Computed values

[PBE] Pb2SbNbO6 [#38]: lattice constant a = 7.995 Å, lattice constant b = 6.224 Å, density = 6.347 g/cm³, mean distance to the nearest neighbour = 2.007 Å
[vdW-DF-C09] ScInAlN3 [#8], under biaxial strain of -2.4% in the (001) plane: computed band gap = 2.08 eV
[PBEsol] Ag3Zn3Sn2 [#25] (remark: doubtful: it includes the strain energy of another functional's geometry): formation energy = 0.04 eV per atom
[PBEsol] ScGa2AlSe6 [#146]: computed smallest direct gap = 0.835 eV
[PBE] Be12Ta [#139] (remark: doubtful: it includes the strain energy of another functional's geometry): formation energy = -0.15 eV per atom
[PBE+U] CaCr2P2O10 [#70]: lattice constant a = 7.250 Å, lattice constant b = 11.65 Å, lattice constant c = 15.90 Å
[PET-OMat-S (machine-learned potential)] IrO2 [#136], -3% strain along [110], no Poisson relaxation: lowest optical phonon at the zone centre (negative if imaginary) = 165.7 cm⁻¹
[LDA] ScGaAl2N4 [Pm]: computed band gap = 3.06 eV
[PBE] Ga2B3N3P2 [#8], at 5 gigapascals: hole mass (harmonic mean over directions) = 0.372 m_e
[PBEsol] Sr2CdFeO4 [#139], under biaxial strain of -0.8% in the (100) plane: lattice constant c = 6.643 Å, density = 6.066 g/cm³, mean distance to the nearest neighbour = 2.106 Å, shortest distance from Cd to its first shell of neighbours = 2.228 Å, longest distance from Cd to its first shell of neighbours = 2.228 Å, strain normal to the (100) plane = 0.386 %
[HSE06@PBE] Ba2ZrSnO6 [P4/mmm], -1.5% uniaxial strain along [001]: computed band gap = 4.24 eV; vs observed: unstrained BaZr0.5Sn0.5O3 (alloy, Pm-3m): band gap = 4.2 eV (UV-vis diffuse reflectance at room temperature)
[PBEsol] ScInN2 [R-3m], +2% biaxial strain in the (11-20) plane: energy relative to the unstrained cell = 11.78 meV/atom, mean in-plane stress, positive in tension = 7.750 GPa